Task: estimate the PBEsol result for γ-MnS (at 6 GPa) (remark: not the ground state).
Answer: electronic density of states near the Fermi level (within about 0.2 eV) 0.712 states/eV per atom, average Fermi velocity 2.707 10⁵ m/s and highest spin magnetic moment among all atomic sites 0.000 Bohr magnetons
Experiment gives MnS (wurtzite, P63mc) at ambient pressure an ordered moment of 5 μB (for Mn).

Q: What does PBEsol give for InGa$_{5}$P$_{2}$Sb$_{4}$ (No. 156) (+0.75% biaxial strain in the (0001) plane)?
A: The strain energy is 1.009 meV per atom and the average in-plane stress (tensile positive) is 0.900 GPa.

Task: estimate the MACE-MPA-0 (machine-learned potential) result for Y4HfAu5 (P4/mmm).
Answer: atomic volume 22.8 Å3/atom

Task: estimate the r²SCAN result for AmO$_{2}$ (No. 136).
Answer: E$_{f}$ -3.11 eV/atom
Measurements on AmO2 (Fm-3m) find a formation enthalpy of -932.3 kJ/mol (298 K, solution calorimetry).

Q: What does PET-OMat-S+D3(BJ) (machine-learned potential) give for C$_{4}$H$_{6}$O$_{2}$ (No. 14) (at 1.5 GPa)?
A: The atomic volume is 7.8 Å3/atom.
Experiment gives C4H6O2 (P21/c) at ambient pressure a volume of 8.96 Å³/atom (180 K, diffraction).

Q: What does r²SCAN give for NiRu$_{3}$Co$_{2}$ (No. 38)?
A: The mass per unit volume is 10.81 g/cc, the mean nearest-neighbor separation is 2.554 Å, the unit-cell parameter a is 4.150 Å, the b is 2.630 Å, the unit-cell parameter c is 13.50 Å and the mean distance between the nickel site and the 12 closest atoms is 2.573 Å.

Q: What does MEAM (force field) give for Mo3Pt5 (Pbam)?
A: The elastic Debye temperature θ$_{D}$ is 291.1 K.

Q: What does HSE06 give for Ag2Cu3 (R-3m) (remark: without LO-TO splitting)?
A: The highest Γ-point phonon frequency is 221 cm^-1.

Task: estimate the HSE06 result for Pd$_{5}$Ni$_{2}$Sb (No. 139).
Answer: computed E$_{gap}$ 0.00 eV

Q: What does PBEsol give for Ni$_{2}$GaS$_{4}$ (No. 227)?
A: The bulk elastic modulus is 107 GPa.

Q: What does PET-OMAD-S (machine-learned potential) give for La$_{2}$NiGa$_{10}$ (No. 139) (+3% biaxial strain in the (100) plane)?
A: The strain energy is 5.073 meV per atom and the average in-plane stress (tensile positive) is 1.709 GPa.

Q: What does PBEsol+D3 give for ZnCl2 (Pnnm)?
A: The atomic volume is 19.6 Å3/atom.
When ZnCl2 (P21/c) is measured, the volume is 25.10 Å³/atom (diffraction).

Task: estimate the r²SCAN result for Co$_{5}$Al (No. 189) (at 2 GPa).
Answer: net magnetic moment μ 1.39 μ_B/atom

Task: estimate the PET-MAD-S 1.6 (machine-learned potential) result for La$_{4}$Tl$_{3}$ (No. 148).
Answer: atomic volume 31.4 Å3/atom

Task: estimate the PBEsol result for delafossite AgAlO$_{2}$ (No. 166).
Answer: median of the optical transition energies 4.841 eV

Task: estimate the HSE06 result for Ca$_{3}$SiO (No. 74) (-2% uniaxial strain along [100]).
Answer: computed E$_{gap}$ 0.55 eV
Measurements on unstrained Ca3SiO (Imma) find a band gap of 0.87 eV (powder, diffuse reflectance).